| formula | symmetry | case | theory | remark | result | measured |
|---|---|---|---|---|---|---|
| TiCo2Al | P4/mmm | - | DFT-PBEsol | - | electronic density of states near the Fermi level (within about 0.2 eV) 0.690 states/eV per atom; Fermi velocity averaged over the Fermi surface 2.824 10⁵ m/s | - |
| tetragonal MnCoLuSi$_{2}$(1 0 0) surface | I$\bar{4}$m2, No. 119 | 5.8 Å film | DFT-PBE | - | calculated band gap 0.00 eV | - |
| HfGe2 | Cmcm | - | r²SCAN+rVV10 | - | electronic density of states near the Fermi level (within about 0.2 eV) 0.264 states/eV per atom | - |
| trigonal Cu$_{3}$AgNa$_{2}$Cl$_{6}$ | P31m, No. 157 | - | DFT-PBEsol | - | mass per unit volume 3.466 g cm⁻³; mean NN distance 2.365 angstrom; unit cell dimension a 6.726 angstrom; unit-cell parameter c 6.812 angstrom; average distance between Ag and its 4 nearest neighbours 2.530 angstrom; average distance between Na and its 4 nearest neighbours 2.613 angstrom | - |
| Pt2Mo-type Ni$_{2}$V(0 0 1) surface | - | 11.3 Å film | revPBE | doubtful: it includes the strain energy of another functional's geometry | surface energy 2.47 J/m2 | - |
| rhombohedral scandium(III) oxide (Sc$_{2}$O$_{3}$) | R$\bar{3}$c, No. 167 | (0001)-oriented surface, 4.8 Å film | DFT-PBE | - | ionization energy 3.94 eV | - |
| Ta2NbTe6 | Cm | - | DFT-PBE | - | unit cell dimension a 15.18 angstrom; unit-cell edge length b 3.645 angstrom; unit-cell parameter c 9.646 angstrom; mass per unit volume 8.219 g cm⁻³; mean NN distance 2.753 angstrom; angle between the a and c axes of the conventional cell 112.5 ° | - |
| monoclinic Te$_{2}$GeO$_{6}$ | P2$_{1}$/c, No. 14 | F$_\text{O}$ (site 1 of 3), 8.33% F | PBE+D3 | - | M$_{tot}$ per cell 1 μ_B; largest on-site spin moment 0.833 μ_B | - |
| orthorhombic silver(I) selenide (Ag$_{2}$Se) | P2$_{1}$2$_{1}$2$_{1}$, No. 19 | (1 0 0)-oriented surface, 4.5 Å film | TPSS | - | ionization energy 5.45 eV | - |
| rhombohedral CdPbTe$_{2}$ | R3m, No. 160 | - | DFT (LDA) | - | hole conductivity effective mass (directional harmonic mean) 0.390 m_0 | - |
| trigonal SnGe | P3m1, No. 156 | - | DFT-r2SCAN | - | electronic density of states near the Fermi level (within about 0.2 eV) 0.124 states/eV per atom | - |
| tetragonal CuAl(1 0 1) surface | P4/mmm, No. 123 | 10.7 Å film | PW91 | doubtful: it includes the strain energy of another functional's geometry | surface energy 0.53 J/m2 | - |
| monoclinic Sn$_{3}$S$_{2}$Se$_{4}$ | Cm, No. 8 | - | SevenNet-0+D3(BJ) (machine-learned potential) | - | ΔH$_{f}$ -0.45 eV atom⁻¹ | - |
| rhombohedral Na$_{3}$SbSe$_{3}$S | R3m, No. 160 | - | DFT-PBE | - | hole conductivity effective mass (directional harmonic mean) 0.783 m_0; Hill-averaged shear modulus G$_{H}$ 6.16 GPa; Young's modulus (Voigt–Reuss–Hill average) 16.57 GPa; frequency of the highest optical mode at Γ in the computed cell 355.6 1/cm; energy of mixing ΔE$_{mix}$ (reference states: Na$_{3}$SbS$_{4}$ and Na$_{3}$SbSe$_{4}$, both in space group I$\bar{4}$3m) -2.309 meV atom⁻¹; ν (Hill average) 0.346 | - |
| rhombohedral Ga$_{2}$AsSb(11$\bar{2}$0) surface | R3m, No. 160 | 4.2 Å film | DFT-PBEsol | - | CBM depth below vacuum 3.84 eV | - |
| trigonal Sn$_{2}$Si$_{4}$C$_{5}$Ge | P3m1, No. 156 | - | DFT (LDA) | - | electronic density of states near the Fermi level (within about 0.4 eV) 0.123 states/eV per atom | - |
| Mg3Al2N4 | C2/c | Na substituting for Mg (12-fold site), 16.7% Na | DFT-PBE | - | unit cell dimension a 10.14 angstrom; unit-cell edge length b 7.193 angstrom; unit-cell parameter c 5.610 angstrom; average distance from the impurity site to the 12 nearest atoms 2.502 angstrom; ΔV$_{atom}$/V$_{atom}$ 2.869 % | - |
| InScO3 | R3c | - | DFT-HSE06 | - | calculated largest gap near E$_{F}$ 4.184 eV; calculated ε(lowest unoccupied) − ε(highest occupied) 4.184 eV | - |
| rhombohedral SiGe(11$\bar{2}$0) surface | R3m, No. 160 | 6.0 Å film, hydrogen-capped | HSE06@PBE | - | calculated E$_{g}$ (direct) 2.084 eV | - |
| Sc | Fm-3m | - | DFT (LDA) | - | atomic volume 22.4 Å³/atom | volume 23.41 Å³/atom (diffraction) |
| Pb2ZrHfO6 | R3m | - | DFT-PBE | - | ΔH$_{f}$ -2.55 eV atom⁻¹ | - |
| ScGaN2 | R-3m | (11-20) surface, 4.7 Å film | DFT-PBEsol | - | calculated band gap 0.16 eV | - |
| monoclinic Al$_{3}$Ga$_{2}$InAs$_{6}$ | Cm, No. 8 | - | DFT-PBEsol | - | mass per unit volume 4.606 g cm⁻³; mean NN distance 2.463 angstrom; unit cell dimension a 7.026 angstrom; unit-cell edge length b 12.17 angstrom; unit-cell parameter c 7.017 angstrom; angle between the a and c axes of the conventional cell 109.5 ° | - |
| monoclinic SnZnSi$_{2}$O$_{7}$ | C2, No. 5 | - | DFT-PBEsol | - | unit cell dimension a 6.527 angstrom; unit-cell edge length b 8.350 angstrom; unit-cell parameter c 4.715 angstrom | - |